{"compound": "monoclinic Fe3Pt2Pd3Ni4", "space_group": "P2/m", "method": "PET-OMat-S (machine-learned potential)", "mean atomic volume [Å³/atom]": 13}
{"compound": "hexagonal ZnO", "space_group": "P63/mmc", "method": "MACE-MPA-0+D3(BJ) (machine-learned potential)", "mean atomic volume [Å³/atom]": 14, "experiment": "ZnO (P63mc): volume = 11.90 Å³/atom (293 K, diffraction)"}
{"compound": "orthorhombic ordered Hf0.25Ti0.75Si2", "space_group": "Amm2", "method": "r2SCAN meta-GGA", "mean atomic volume [Å³/atom]": 15}
{"compound": "trigonal InGa3TeSe3", "space_group": "P3m1", "method": "PET-OMAD-S+D3(BJ) (machine-learned potential)", "mean atomic volume [Å³/atom]": 25}
{"compound": "monoclinic Li3CuC2O6", "space_group": "C2/m", "system": "at 12 gigapascals", "method": "GGA-PBE", "mean atomic volume [Å³/atom]": 8}
{"compound": "monoclinic ordered PtSi0.75Ge0.25", "space_group": "Pm", "system": "biaxially strained by -3% in the (001) plane", "method": "GGA-PBE", "mean atomic volume [Å³/atom]": 15}
{"compound": "Ag2Bi", "space_group": "P6/mmm", "method": "PET-OMAD-S (machine-learned potential)", "mean atomic volume [Å³/atom]": 21}
{"compound": "6H-ZnS", "space_group": "P63mc", "system": "relaxed from P63mc polymorph 1", "method": "GGA-PBE", "mean atomic volume [Å³/atom]": 20, "experiment": "ZnS (16-layer polytype, P63mc): volume = 19.78 Å³/atom (diffraction)"}
{"compound": "Sc2BiAlO6", "space_group": "R3", "system": "+2% uniaxial strain along [0001]", "method": "GGA-PBEsol", "mean atomic volume [Å³/atom]": 12}
{"compound": "MgZnO2", "space_group": "P3m1", "system": "-1.5% biaxial strain in the (0001) plane", "method": "rigid-ion Morse (force field)", "mean atomic volume [Å³/atom]": 12}
{"compound": "orthorhombic ordered Hf0.5Ti0.5Si", "space_group": "Pmn21", "method": "GGA-PBE", "mean atomic volume [Å³/atom]": 16}
{"compound": "tetragonal IrNiGe4", "space_group": "I4/mcm", "method": "GGA-PBE", "mean atomic volume [Å³/atom]": 16}